Simulation summary

Calculations on Mg4ZnCd3Al4 [P-43m] with r²SCAN yield a lowest optical phonon at the zone centre (negative if imaginary) of 78.22 cm⁻¹. Calculations on HfZrSe2Te2 [P-3m1] with WC yield a density of states within about 0.2 eV of the Fermi level of 0.249 states/eV per atom. With HSE06, we obtain for GePb5C2 [Pmm2] (remark: doubtful) a density of states within about 0.2 eV of the Fermi level of 0.236 states/eV per atom. With r²SCAN, we obtain for Al3Ga [Pm-3m] a density of states within about 0.2 eV of the Fermi level of 0.361 states/eV per atom, a mean Fermi velocity of 12.83 10⁵ m/s, a shear modulus (Hill average) of 19.39 GPa, a Young's modulus (Hill average) of 53.95 GPa, an elastic constant C11 of 100.0 GPa and an elastic constant C12 of 73.70 GPa. With SevenNet-0 (machine-learned potential), we obtain for Ta2HfB6 [P6/mmm] a shear modulus (Hill average) of 92.31 GPa, a Young's modulus (Hill average) of 251.6 GPa, an elastic constant C11 of 471.5 GPa, an elastic constant C12 of 268.3 GPa, an elastic constant C13 of 218.7 GPa and an elastic constant C33 of 411.4 GPa. With WC, we obtain for Ba3ZnN2O [P4/mmm] (remark: doubtful: it includes the strain energy of another functional's geometry) a formation energy of -1.07 eV per atom. With PET-MAD-S 1.6 (machine-learned potential), we obtain for Y4Zr4PbSb3 [I4mm] a volume of 26.0 Å³ per atom. Calculations on CaWSe4 [I41/a] with TASK yield a calculated band gap of 0.88 eV. Calculations on Ca6S5Se [C2/m] (-1% strain applied along the [100] axis) with r²SCAN yield a longest distance from Ca to its first shell of neighbours of 2.911 Å and a mean transverse strain of 0.238 %. With PBEsol, we obtain for Al4InNPAs3 [Cm] (remark: without LO-TO splitting) a highest zone-center phonon frequency of 691 cm⁻¹. Calculations on RhNiCu [P4mm] with PBEsol yield a net magnetic moment of 0.36 μB per atom. Calculations on Hg2Mg2S3Se [Pmm2] with TM yield a formation energy of -0.76 eV per atom. With PET-OMat-S (machine-learned potential), we obtain for Pb5SeTe4 [C2/m] (+1% biaxial strain in the (010) plane) a volume of 34.8 Å³ per atom. Calculations on BaMg2SbBi [P3m1] with r²SCAN (remark: without LO-TO splitting) yield a highest zone-center phonon frequency of 239 cm⁻¹. With rVV10, we obtain for Bi4SSeTe4 [Pm] a calculated band gap of 0.47 eV. Calculations on KAg3HfSe4 [P-43m] with GW (G₀W₀@HSE06) yield a calculated band gap of 2.51 eV. With HSE06, we obtain for PbGe3Si [Imm2] (+3% strain applied along the [010] axis) a calculated band gap of 0.00 eV. Calculations on InB3P2As2 [P3m1] with RPA@r2SCAN yield a formation energy of -0.15 eV per atom. With PBEsol+SOC, we obtain for Ti3Cu4 [I4/mmm] (-1% strain applied along the [001] axis) a density of states within about 0.2 eV of the Fermi level of 0.539 states/eV per atom, a largest spin moment on one atom of 0.252 μB and a largest orbital moment on one atom, in size of 0.003 μB. Measurements on unstrained Ti3Cu4 (I4/mmm) find an ordered moment of 0.17 μB (single crystal, for Ti, 5 K, single-crystal neutron diffraction). Calculations on TlF [P4/nmm] (under 1.5 GPa) with rVV10 yield a volume of 20.4 Å³ per atom. In experiments on TlF (P4/nmm) at ambient pressure, the volume is 21.91 Å³/atom (diffraction). With r²SCAN, we obtain for InGa5Sb6 [Pmm2] (remark: without LO-TO splitting) a highest zone-center phonon frequency of 220 cm⁻¹. Calculations on AlNbO4 [Cmmm] with MN12-SX yield a calculated band gap of 3.24 eV. With PBEsol+D3(BJ)-ATM+SOC, we obtain for BaMgOPo [P63mc] (+3% biaxial strain parallel to (0001)) a lowest optical phonon at the zone centre (negative if imaginary) of 42.41 cm⁻¹. With HSE06, we obtain for Mg3GaC [Pm-3m] a calculated band gap of 0.00 eV. With r²SCAN, we obtain for RbBaBO3 [C2/m] a calculated band gap of 3.83 eV. With PBEsol, we obtain for ScGa2AlN4 [Amm2] (+1.5% strain applied along the [100] axis) a calculated band gap of 2.30 eV. Calculations on InGa4P4Sb [Cm] with r2SCAN+SOC yield a calculated band gap of 1.06 eV. Calculations on Hf2Zr2As [P-3m1] with SevenNet-l3i5 (machine-learned potential) yield a formation energy of -0.27 eV per atom. Calculations on W2VSi2C5 [P3m1] with HSE06 yield a volume of 11.4 Å³ per atom. With r2SCAN+rVV10, we obtain for SnMgSe2 [P63mc] (-0.8% strain applied along the [1-100] axis) a lattice constant a of 4.095 Å, a lattice constant c of 15.37 Å, a density of 4.449 g/cm³, a mean distance to the nearest neighbour of 2.628 Å, a shortest distance from Mg to its first shell of neighbours of 2.535 Å and a longest distance from Mg to its first shell of neighbours of 2.639 Å. Calculations on ZrTiS4Br4 [C2] with vdW-DF-C09 yield a volume of 24.1 Å³ per atom. Calculations on Mg2PbGeP2As2 [C2] with PBEsol yield a volume of 25.3 Å³ per atom.